DFT results

crystal & symmetry & case & method & remark & result & observed \\
\hline
Al4 Co5 Cu1 Ti1 W1 & Pmmm & - & PBEsol+DMFT & - & largest screened d-shell local moment in the paramagnetic phase 0.332 Bohr magnetons; highest instantaneous on-site magnetic moment of the d electrons 1.587 Bohr magnetons; quasiparticle mass renormalisation 1.452 & - \\
RuNi2Al3 & P-3m1 & - & MACE-MPA-0 (machine-learned potential) & - & lowest q = 0 optical phonon frequency ν_opt (minus sign if imaginary) 144.1 cm^-1 & - \\
Hf1 K1 O6 Sc1 Ti1 & F-43m & - & QSGW & - & computed band-gap energy 3.50 eV & - \\
Ge1 Pt8 & I4/mmm & on the lattice of Ru8Ge & DFT-r2SCAN & - & mean nearest-neighbour distance 2.651 Å; mean distance d_avg of the 12 nearest atoms from the Pt site 2.693 Å & - \\
Co1 Ni2 Si4 & R-3m & - & MACE-MPA-0 (machine-learned potential) & - & V/N 13.0 Å3/atom & - \\
Be1 Cd5 S3 Se3 & P3m1 & - & SCAN & doubtful: it includes the strain energy of another functional's geometry & enthalpy of formation -0.73 eV atom⁻¹ & - \\
Cu2 Se4 Sn1 Tl2 & C2/m & - & DFT-r2SCAN & - & mean density of states in a window of roughly ±0.2 eV centred on EF 0.241 states/eV per atom & - \\
Cl6 Ir1 K1 Mg1 & P312 & on the lattice of RbMgIrCl6 & DFT-r2SCAN & - & median optical transition energy E_med 9.561 eV & - \\
Mo3 Nb4 Ni2 & P-3m1 & - & DFT-r2SCAN & - & V/N 15.7 Å3/atom & - \\
roquesite (CuInS2) & - & +3% uniaxial strain along [100], other dimensions held & DFT-HSE06 & - & computed band-gap energy 1.11 eV & unstrained CuInS2 (I-42d): band gap = 1.55 eV (bulk) \\
Y2C3 & I-43d & at 16 GPa & vdW-DF3-opt1 & - & computed band-gap energy 0.00 eV & Y2C3 (I-43d) at ambient pressure: band gap = 0 eV (a metal, no gap) \\
P1 Sn1 Ti2 & P6_3/mmc & - & MS2 & - & enthalpy of formation -0.81 eV atom⁻¹ & - \\